First-principles data

At the DFT-r2SCAN level, ordered In$_{0.6}$Ga$_{0.4}$Sb (#8) (remark: doubtful: the gap is so narrow that the bands may be crossed or inverted) shows a computed band gap E$_{g}$ of 0.06 eV.
At the DFT-PBEsol level, intermetallic Pt$_{3}$Ag (#221) (at the lattice parameters of Pt$_{3}$Zn) shows a computed band gap E$_{g}$ of 0.00 eV.
When W0.5Mo0.5Se2 (monolayer, P63/mmc) is measured, the optical gap is 1.57 eV (monolayer, 300 K, photoluminescence). According to GFN1-xTB (tight binding), ordered W$_{0.5}$Mo$_{0.5}$Se$_{2}$ (#187) (uniaxially strained by -0.75% along [0001]) has a computed band gap E$_{g}$ of 1.06 eV.
At the DFT (LDA) level, InGaSSe (#160) (uniaxially strained by -1.5% along [11-20]) shows a computed band gap E$_{g}$ of 0.79 eV.